Calculated properties

tetragonal Zr3CoZn2 (P4/mmm) by DFT-r2SCAN (remark: not the ground state; doubtful; without LO-TO splitting) -> maximum zone-center phonon frequency (no LO-TO splitting) 221 cm⁻¹
orthorhombic HOF (P212121), external pressure of 3 GPa by MACE-MPA-0+D3(BJ) (machine-learned potential) (remark: doubtful: it relaxed to a cell whose proportions differ from the given one's by over 8%; without LO-TO splitting) -> maximum zone-center phonon frequency (no LO-TO splitting) 2924 cm⁻¹
tetragonal Rb2BeO2 (I4/mmm) by MACE-MPA-0 (machine-learned potential) (remark: without LO-TO splitting) -> maximum zone-center phonon frequency (no LO-TO splitting) 1400 cm⁻¹
C15 TiCr2, (001) in-plane biaxial strain of -1.5% by HSEsol (remark: without LO-TO splitting) -> maximum zone-center phonon frequency (no LO-TO splitting) 435 cm⁻¹
moganite (SiO2) (C2/c), -1.5% biaxial strain in the (100) plane by DFT-PBEsol (remark: without LO-TO splitting) -> maximum zone-center phonon frequency (no LO-TO splitting) 1166 cm⁻¹; vs lab value: unstrained SiO2 (rutile (stishovite), P42/mnm): highest zone-centre phonon 967 cm⁻¹ (Raman scattering)
tetragonal YScIn2N4 (P4/mmm), (001) in-plane biaxial strain of +3.6% by DFT-PBEsol (remark: without LO-TO splitting) -> maximum zone-center phonon frequency (no LO-TO splitting) 543 cm⁻¹
cubic CaGeF6 (Fm-3m) by SevenNet-0 (machine-learned potential) (remark: without LO-TO splitting) -> maximum zone-center phonon frequency (no LO-TO splitting) 631 cm⁻¹
tetragonal ZnIn2Se4 (P-42m) by PET-OMAD-S (machine-learned potential) (remark: without LO-TO splitting) -> maximum zone-center phonon frequency (no LO-TO splitting) 210 cm⁻¹
rhombohedral K3ScCl6 (R-3), +1.6% strain applied along the [0001] axis by DFT-r2SCAN (remark: without LO-TO splitting) -> maximum zone-center phonon frequency (no LO-TO splitting) 285 cm⁻¹
hexagonal LuCuSi (P63mc) by HSEsol (remark: without LO-TO splitting) -> maximum zone-center phonon frequency (no LO-TO splitting) 327 cm⁻¹
trigonal CdPbSSe (P3m1) by DFT-PBEsol (remark: without LO-TO splitting) -> maximum zone-center phonon frequency (no LO-TO splitting) 280 cm⁻¹
trigonal SrLaAg2Si2 (P-3m1) by DFT-PBEsol (remark: without LO-TO splitting) -> maximum zone-center phonon frequency (no LO-TO splitting) 279 cm⁻¹
tetragonal Sc3Ru2Al (P4/mmm) by DFT-HSE06 (remark: without LO-TO splitting) -> maximum zone-center phonon frequency (no LO-TO splitting) 346 cm⁻¹
hexagonal Hf2AlO (P63/mmc) by MACE-MPA-0 (machine-learned potential) (remark: without LO-TO splitting) -> maximum zone-center phonon frequency (no LO-TO splitting) 325 cm⁻¹
tetragonal SrPd2Sn2 (I4/mmm) by PET-OMAD-S (machine-learned potential) (remark: without LO-TO splitting) -> maximum zone-center phonon frequency (no LO-TO splitting) 185 cm⁻¹
tetragonal AlN (P42/mnm), (110) in-plane biaxial strain of +2% by DFT-PBEsol (remark: without LO-TO splitting) -> maximum zone-center phonon frequency (no LO-TO splitting) 778 cm⁻¹; vs lab value: AlN (F-43m): highest zone-centre phonon 646 cm⁻¹ (film, infrared spectroscopic ellipsometry)
tetragonal Ba2ZnO2ClBr (I4mm) by DFT-r2SCAN (remark: without LO-TO splitting) -> maximum zone-center phonon frequency (no LO-TO splitting) 384 cm⁻¹
SiC (Imm2) by DFT-r2SCAN (remark: without LO-TO splitting) -> maximum zone-center phonon frequency (no LO-TO splitting) 909 cm⁻¹; vs lab value: SiC (3-layer polytype, F-43m): highest zone-centre phonon 795 cm⁻¹ (Raman)
rhombohedral SiSTe (R-3m), (0001) in-plane biaxial strain of +0.75% by HSE06+D3(BJ) (remark: without LO-TO splitting) -> maximum zone-center phonon frequency (no LO-TO splitting) 444 cm⁻¹
monoclinic Rb2Ag2ThO4 (C2/m), using the Rb2Na2ThO4 cell parameters by DFT-PBEsol (remark: without LO-TO splitting) -> maximum zone-center phonon frequency (no LO-TO splitting) 518 cm⁻¹
La2AsBi (R-3m) by MACE-MPA-0 (machine-learned potential) (remark: without LO-TO splitting) -> maximum zone-center phonon frequency (no LO-TO splitting) 136 cm⁻¹
tetragonal ZrTiCu4In2 (P4/mmm) by PET-OMat-S (machine-learned potential) (remark: without LO-TO splitting) -> maximum zone-center phonon frequency (no LO-TO splitting) 223 cm⁻¹
orthorhombic ZnIn2O4 (Imma) by DFT-PBEsol (remark: without LO-TO splitting) -> maximum zone-center phonon frequency (no LO-TO splitting) 638 cm⁻¹
rhombohedral IrPtNiSi3 (R3m) by PET-OMat-S (machine-learned potential) (remark: without LO-TO splitting) -> maximum zone-center phonon frequency (no LO-TO splitting) 407 cm⁻¹
rhombohedral BeCd4SeTe4 (R3m) by DFT-PBEsol (remark: without LO-TO splitting) -> maximum zone-center phonon frequency (no LO-TO splitting) 462 cm⁻¹
monoclinic CuNiO2 (C2/m), (001) in-plane biaxial strain of -1% by DFT-PBEsol (remark: without LO-TO splitting) -> maximum zone-center phonon frequency (no LO-TO splitting) 446 cm⁻¹
L12-ordered Au3Cu, +2.4% [110]/[001] shear strain by PET-OMat-S (machine-learned potential) (remark: without LO-TO splitting) -> maximum zone-center phonon frequency (no LO-TO splitting) 156 cm⁻¹
rhombohedral CaLa2TiO6 (R3) by DFT-r2SCAN (remark: doubtful; without LO-TO splitting) -> maximum zone-center phonon frequency (no LO-TO splitting) 695 cm⁻¹
rhombohedral Sc2YAlO6 (R-3) by DFT-PBEsol (remark: without LO-TO splitting) -> maximum zone-center phonon frequency (no LO-TO splitting) 649 cm⁻¹
orthorhombic CdGePSb (I212121), using the CdGePAs cell parameters by PET-OMat-S+D3(BJ) (machine-learned potential) (remark: without LO-TO splitting) -> maximum zone-center phonon frequency (no LO-TO splitting) 394 cm⁻¹
tetragonal CaWO4 (I41/a), -1.5% strain applied along the [001] axis by DFT-r2SCAN (remark: without LO-TO splitting) -> maximum zone-center phonon frequency (no LO-TO splitting) 926 cm⁻¹; vs lab value: unstrained CaWO4 (I41/a): highest zone-centre phonon 910 cm⁻¹ (spontaneous Raman)
orthorhombic Ti3NiPd2Ge3 (Amm2), +3% strain applied along the [100] axis by DFT-PBEsol (remark: without LO-TO splitting) -> maximum zone-center phonon frequency (no LO-TO splitting) 282 cm⁻¹